r2SCAN+rVV10 predicts that ZrCoSi2 (Pmn2_1) has a theoretical band gap of 0.0 eV. PBE0@PBE predicts that Cs4HFI2 (Cmmm) has a theoretical band gap of 4.6 eV. DFT (r2SCAN) gives AuAg2CuIn12 (Pmm2) ((100) biaxial strain, ε = +1.6%) a theoretical band gap of 0.0 eV. HSE06@PBE gives KBr2Cl (P4/mmm) a theoretical band gap of 2.8 eV. DFT (r2SCAN) gives MgGa2P2 (R-3m) a theoretical band gap of 0.0 eV. DFT (r2SCAN) predicts that ordered Ba0.5Sr0.5HfO3 (P4/mmm) (P4/mmm ordering, 33% unlike pairs) has a theoretical band gap of 4.2 eV. DFT (PBEsol) gives Pd3Ag (Cmmm) a theoretical band gap of 0.0 eV. rVV10 gives In4GaAlP6 (Cm) (+3% uniaxial deformation along [100]) a theoretical band gap of 0.8 eV. HSEsol gives ordered Sb2Se0.5Te2.5 (Cm) a theoretical band gap of 0.5 eV. DFT (r2SCAN) predicts that Nb4Ni3P8 (P-4m2) has a theoretical band gap of 0.0 eV. hybrid DFT (HSE06) gives Sr2PtTeO6 (I4/m) a theoretical band gap of 0.5 eV. DFT (PBE) gives a two-dimensional structure of ScSnSbS4 a theoretical band gap of 1.0 eV. DFT (PBEsol) predicts that tetragonal yttrium oxide chloride (P4/nmm) (applied [001]–[100] shear of +3.38%) has a theoretical band gap of 5.1 eV. PW91 gives TiWRu2 (P4/mmm) (+3% biaxial strain in the (001) plane, other dimensions held) a theoretical band gap of 0.0 eV. PBE+U predicts that Mg2CrSeO8 (Amm2) has a theoretical band gap of 2.6 eV. PBE0@PBE predicts that rubidium hydride (RbH) (Fm-3m) (using the CsH cell parameters) has a theoretical band gap of 4.6 eV. When unstrained RbH (Fm-3m) is measured, the optical gap is 4.91 eV (at an unstated temperature, by optical transmission).